DFT results

* triclinic BiHg2I2 (space group P-1): HSE06 with spin-orbit coupling calculated band-gap energy 1.6 eV
* monoclinic ClHg2P3 (space group C2/c): DFT-HSE06 calculated band-gap energy 1.7 eV
* orthorhombic Cl5Gd2I (space group Amm2): DFT-HSE06 calculated band-gap energy 3.4 eV
* tetragonal CaMnSb2 (space group P4/nmm): DFT-r2SCAN calculated band-gap energy 0.0 eV
* cubic BaO6SrWZn (space group F-43m): DFT-HSE06 calculated band-gap energy 4.5 eV [experiment: BaO6SrWZn (Fm-3m): band gap = 3.5 eV (powder, 295 K, diffuse reflectance)]
* rock-salt SrO (space group Fm-3m): G0W0 with spin-orbit coupling calculated band-gap energy 5.6 eV [experiment: band gap = 6.0 eV (NaCl type, approximate)]
* tetragonal CaNa2O12P4 (space group P4/nbm): DFT-r2SCAN calculated band-gap energy 6.3 eV
* wolframite-type InO4Ta: DFT-HSE06 calculated band-gap energy 5.3 eV
* monoclinic S4SiSr2 (space group P21): DD-r²SCANH with spin-orbit coupling calculated band-gap energy 5.0 eV [experiment: S4SiSr2 (P21/m): optical gap = 4.35 eV (roughly, the onset of absorption, at an unstated temperature, by diffuse reflectance, on a powder)]
* monoclinic FLuO (space group P21/c): G0W0 with spin-orbit coupling calculated band-gap energy 7.2 eV
* monoclinic MoSeTe (space group Cm): DFT-HSE06 calculated band-gap energy 1.3 eV
* tetragonal Al2S2Te (space group I41md): DD-RSH-CAM with spin-orbit coupling calculated band-gap energy 4.0 eV
* tetragonal BiNSr4Te (space group I4mm): DFT-HSE06 calculated band-gap energy 1.3 eV
* monoclinic CoHNi4 (space group P2/m): DFT-r2SCAN calculated band-gap energy 0.0 eV
* trigonal Ho2I2Sn (space group P-3m1): DFT-HSE06 (remark: 4f levels left out) calculated band-gap energy 0.2 eV
* Sr2Ca2P2O (space group I4/mmm): DD-r²SCANH with spin-orbit coupling calculated band-gap energy 2.2 eV
* cubic CsN2V (space group Fd-3m): DFT-HSE06 calculated band-gap energy 1.3 eV
* monoclinic BKO8P2Sr (space group Cc): DFT-HSE06 calculated band-gap energy 7.2 eV
* rhombohedral CdGa10O16 (space group R3m): DFT-HSE06 calculated band-gap energy 3.6 eV
* MnIrBr6 (space group C2/m): DFT-HSE06 calculated band-gap energy 0.0 eV
* rhombohedral AlLaO3 (space group R-3c): DFT-HSE06 calculated band-gap energy 5.5 eV [experiment: band gap = 5.5 eV (rhombohedral perovskite, single crystal, 300 K, VUV optical absorption)]
* rhombohedral SZn (space group R3m): B3LYP calculated band-gap energy 3.4 eV [experiment: SZn (phase not stated): band gap = 3.54 eV (298 K)]
* triclinic HfO8Ti3 (space group P-1): DFT-r2SCAN calculated band-gap energy 2.9 eV
* tetragonal B2PbSe4 (space group I422): DFT-HSE06 calculated band-gap energy 2.5 eV